First-principles data

At the DFT-PBEsol level, a neutral vacant Sc site in Sc4TiAl3 (P4/mmm) (32-atom cell, from the pure elements) shows a formation energy of 2.4 eV.
According to hybrid DFT (HSE06), RhCo (P4/mmm) has a density of states within about 0.2 eV of the Fermi level of 0.511 states/eV per atom, a spin polarisation near the Fermi level of -49.36 % and a largest spin moment on one atom of 2.321 μB.
At the DFT (LDA) level, a neutral vacant Lu site in LuBiO4 (C2/c) (24-atom cell) shows a net spin moment of the cell of 3 μB and a largest spin moment on one atom of 0.577 μB.
According to hybrid DFT (HSE06), the (100) surface plane of CaNiO3 (I4/mcm) (10.1 Å film) has a spin polarisation near the Fermi level of 100 % and a largest spin moment on one atom of 0.987 μB.
According to HISS+SOC, the (100) surface plane of LaAgOSe (P4/nmm) (10.2 Å film) (remark: doubtful: it includes the strain energy of another functional's geometry) has a surface energy of 0.9 J/m2.
At the DFT-PBEsol level, Ag substituting for Rh (11-fold site) in ZrRh5Si (P4/mmm) (1 in 20) shows a substitution energy of 0.7 eV.
According to MS-PBEl, the (110) surface plane of Li2CdSb (Fm-3m) (7.1 Å film) (remark: doubtful: it includes the strain energy of another functional's geometry) has a surface energy of 0.4 J/m2.
According to hybrid DFT (HSE06), the (11-20) surface of RbSnInCl6 (P312) (10.6 Å film) has an electron affinity of 3.2 eV.
According to hybrid DFT (HSE06), ErS (Fm-3m) (remark: not the ground state) has a theoretical band gap of 0.0 eV.
According to DFT (LDA), ZrSnSiGeO8 (I-4m2) has an energy of mixing from Sn2SiGeO8 and Zr2SiGeO8 in the I-4m2 structure of -2.458 meV/atom.
At the DFT (r2SCAN) level, SrPd2As3P (Imm2) shows a volume of 22 Å³/atom.
According to DFT (r2SCAN), the (100) surface of LaRuFeSi2 (I-4m2) (8.2 Å film) has a density of states within about 0.2 eV of the Fermi level of 0.591 states/eV per atom, a spin polarisation near the Fermi level of 1.52 % and a largest spin moment on one atom of 2.754 μB.
At the DFT-PBEsol level, Lu3Te2SeH3 (R32) shows a mean electronic relative permittivity of 11.16 and a long-wavelength refractive index (mean over directions) of 3.341.
According to hybrid DFT (HSE06), As substituting for Ta in M-type LuTaO4 (C2/c) (1 in 4) (remark: doubtful: it includes the strain energy of another functional's geometry) has a substitution energy of 5.7 eV.
At the r2SCAN+rVV10 level, InGa3N4 (P-4m2) shows a theoretical widest gap near the Fermi level of 1.241 eV and a theoretical gap between filled and empty levels of 1.241 eV. In the lab, In0.25Ga0.75N (alloy, wurtzite, P63mc) shows a band gap of 2.71 eV (film, spectroscopic ellipsometry).
According to QSGW, Be2SnSiAs4 (I-4) has a theoretical widest gap near the Fermi level of 1.498 eV and a theoretical gap between filled and empty levels of 1.498 eV.
At the r2SCAN+D3(BJ) level, a sheet of VSn3S3Se5 (Pm) (1 layer) shows a magnetic moment of 0.1 μB/atom.
According to SevenNet-l3i5+D3(BJ) (machine-learned potential), a neutral vacant O site (site 6 of 9) in La2Y3LuO9 (P3m1) (45-atom cell, from the pure elements) has a formation energy of 6.7 eV.
At the DFT (LDA) level, the (001) surface of Cu4ZrS4 (I-42m) (10.7 Å film) shows an electron affinity of 4.8 eV.
According to DFT (r2SCAN), Rb substituting for Na in Na2CdBr4 (Cmmm) (1 in 8) has a lattice constant a of 8.708 Å, a lattice constant b of 12.07 Å, a lattice constant c of 4.139 Å, a mean distance from the doped site to its 6 nearest neighbours of 3.249 Å and a change in volume per atom of 5.845 %.
At the BEEF-vdW level, a neutral As self-interstitial in FeZrAs2 (P4/nmm) (32-atom cell) shows a density of states within about 0.4 eV of the Fermi level of 0.582 states/eV per atom.
At the MACE-MPA-0+D3(BJ) (machine-learned potential) level, AgS2TaO7 (Cmcm) shows a bulk modulus of 39 GPa.
According to DFT-PBEsol, a neutral vacant N site (next to 6 Sc) in YSc7N8 (Fm-3m) (32-atom cell) has a theoretical gap between filled and empty levels of 0.000 eV.
At the DFT-PBEsol level, SrSe3 (P-421m) shows a formation energy of -1.0 eV/atom.
According to DFT (LDA), the (100) surface of AgCuTeO (P4/nmm) (7.5 Å film) has a theoretical band gap of 0.0 eV.
At the DFT (r2SCAN) level, a neutral Rh antisite on the Y site (site 1 of 2) in MgY3Ir2RhZn2 (Amm2) (36-atom cell, from the pure elements) shows a formation energy of 2.7 eV.
At the DFT (r2SCAN) level, a neutral H interstitial defect in TaW3N4 (Pmm2) (32-atom cell, from the pure elements) shows a formation energy of 1.7 eV.
According to WC, the (101) surface plane of MoRh3Zn2 (P4/mmm) (10.9 Å film) has a work function of 4.4 eV.
According to vdW-DF-cx, the (001) surface plane of AuAg (Pmma) (10.0 Å film) (remark: doubtful: it includes the strain energy of another functional's geometry) has a surface energy of 1.4 J/m2.
According to r2SCAN+SOC, the (10-10) surface of MoCo5 (P-62m) (7.5 Å film) has a density of states within about 0.2 eV of the Fermi level of 1.052 states/eV per atom, a largest spin moment on one atom of 1.865 μB and a largest orbital moment on one atom, in size of 0.089 μB.
According to DFT (LDA), a neutral F interstitial defect in Sn3Si5 (Pmm2) (32-atom cell, Si-rich) (remark: doubtful: it includes the strain energy of another functional's geometry) has a formation energy of -2.6 eV.
At the r2SCAN+D3(BJ)-ATM+SOC level, the (10-10) surface plane of Ta2IrAl3 (P63/mmc) (13.3 Å film) shows a density of states within about 0.2 eV of the Fermi level of 0.469 states/eV per atom.